Calculated properties

[SCAN] ordered Zr0.25Ti0.75Si2 (Amm2, orthorhombic), +1.5% uniaxial strain along [100] (remark: doubtful: the average over energy may be far from the value at the Fermi level itself, and can even change the other way): D(E) averaged from about 0.4 eV below to about 0.4 eV above EF = 0.264 states/eV per atom
[PBE] Ti5Si3 (I4/mcm, tetragonal): D(E) averaged from about 0.4 eV below to about 0.4 eV above EF = 1.028 states/eV per atom
[PBEsol] La2ScAlO6 (R-3, rhombohedral), -0.8% biaxial strain in the (0001) plane (remark: doubtful): directional harmonic mean hole mass ⟨1/mh*⟩⁻¹ = 1.032 m₀
[PBE] Heusler TiCo2Sn (Fm-3m), at 4.5 GPa: V/N = 14 A^3/atom [measured: TiCo2Sn (Fm-3m) at ambient pressure: volume 13.96 Å³/atom (diffraction)]
[r²SCAN] ZrTa2Nb2N5 (I4/mmm): formation energy = -1.2 eV atom⁻¹
[MACE-MPA-0 (machine-learned potential)] NbV (Cmmm, orthorhombic), +0.75% shear strain between [100] and [001] (remark: without LO-TO splitting): highest phonon wavenumber at q = 0 (without LO–TO splitting) = 192 cm-1
[GW (G0W0 from PBE)] cubic perovskite YAlO3 (Pm-3m): theoretical min. direct gap = 5.206 eV
[PET-OMat-S (machine-learned potential)] ordered Sn0.25Ge0.125Si0.625 (Cmm2, orthorhombic): Voigt–Reuss–Hill shear modulus = 40.99 GPa, E_Hill = 101.8 GPa
[rSCAN] β-quartz SiO2 (remark: doubtful: it includes the strain energy of another functional's geometry): relative energy E_rel (reference: P3121 structure) = 10.21 meV per atom
[PBEsol] TiSiO4 (Cmmm, orthorhombic), at 5 GPa: cell length a = 6.195 Å, length of lattice vector b = 6.246 Å, c-axis lattice parameter = 2.774 Å, mass per unit volume = 4.330 g cm⁻³, mean nearest-neighbor separation = 1.814 Å
[HSE06@PBE] baddeleyite-type NbNO (P2_1/c, monoclinic): theoretical min. direct gap = 3.201 eV [measured: NbNO (P21/c): band gap 2.1 eV (film)]
[PBE] V4Ni4Si5P2 (I4/mmm, tetragonal): V/N = 12 A^3/atom
[SevenNet-0 (machine-learned potential)] Bi2TiAlO6 (Fm-3m, cubic) (remark: without LO-TO splitting): highest phonon wavenumber at q = 0 (without LO–TO splitting) = 703 cm-1
[r²SCAN] SrAl2ZrO6 (P4/mmm, tetragonal): electron band mass = 0.65 m₀
[PBEsol] CsHClF (Ima2, orthorhombic), -1.5% biaxial strain in the (010) plane: cell length a = 8.201 Å, length of lattice vector b = 7.005 Å, mass per unit volume = 3.305 g cm⁻³, mean nearest-neighbor separation = 1.747 Å
[PBEsol] MgCu2 (I4/mmm, tetragonal) (remark: doubtful: it includes the strain energy of another functional's geometry): formation energy = 0.0 eV atom⁻¹ [measured: MgCu2 (Fd-3m): formation enthalpy -33.55 kJ/mol (calorimetry)]